[DFT-PBEsol] cubic BeTe₄Zn₃ in No. 215: volume per atom = 26.4 Å³ per atom
[SCAN] cubic ordered Sr₀.₇₅Ca₀.₂₅O in No. 221 (remark: doubtful: it includes the strain energy of another functional's geometry): formation energy per atom = -3.07 eV atom⁻¹
[DFT-PBEsol] monoclinic Au₂Pt in No. 12, -2.4% [100] uniaxial strain: volume per atom = 16.3 Å³ per atom
[DFT-PBEsol] cubic Cu₂P in No. 225: stiffness matrix element C44 = 61.43 GPa, VRH Poisson's ratio = 0.336, longitudinal acoustic velocity (polycrystalline average) = 5.602 km/s, speed of sound (shear waves, polycrystal) = 2.783 km/s, Θ_D (elastic) = 393.1 K
[N12] tetragonal HgNa₂Te₂ in No. 139 (remark: doubtful): low-frequency dielectric constant = 8.7
[r²SCAN+rVV10] orthorhombic CoCuGe₄Mn₂Y₂ in No. 21 (remark: doubtful): degree of spin polarisation around E_F = 1.29 %
[MACE-MPA-0 (machine-learned potential)] NbMo3C2N2 in P-3m1: min. optical phonon freq. at Γ (imag. as negative) = 68.74 1/cm
[DFT-PBEsol] hexagonal Mn₃Pb in No. 194: DOS near E_F (about ±0.2 eV) = 1.346 states/eV per atom, degree of spin polarisation around E_F = 38.24 %, maximum atom-resolved spin moment = 1.602 μ_B
[HSE06+BSE] cubic AlF₆Y in No. 225, (001) in-plane biaxial strain of +3%: binding energy E_b of the lowest-energy direct exciton = 2.351 eV, optical gap (lowest bright exciton) = 7.597 eV, index of refraction n at a wavelength of 589 nm accounting for electron-hole attraction = 1.449
[DFT-PBEsol] rhombohedral Ba₃LaO₉Y₃ in No. 146: volume per atom = 17.4 Å³ per atom
[AM05] HfPtCuSi2 in I-4m2: formation energy per atom = -0.72 eV atom⁻¹
[hybrid DFT (HSE06)] TaRuAl in P-62m (remark: doubtful: it includes the strain energy of another functional's geometry): formation energy per atom = -0.61 eV atom⁻¹
[DFT (r2SCAN)] tetragonal LiMoNaO₄ in No. 82: formation energy per atom = -2.21 eV atom⁻¹
[DFT (r2SCAN)] monoclinic MgO₆V₂ in No. 12, (010) in-plane biaxial strain of -2.4%: volume per atom = 12.5 Å³ per atom [lab value: unstrained MgO6V2 (C2/m): volume = 11.28 Å³/atom (diffraction)]
[r²SCAN+SOC] monoclinic ScW₁₀Y in No. 12: DOS near E_F (about ±0.4 eV) = 0.601 states/eV per atom
[DFT-PBEsol] triclinic AlCu₂GaS₃Se in No. 1: speed of sound (shear waves, polycrystal) = 2.836 km/s, Θ_D (elastic) = 354.8 K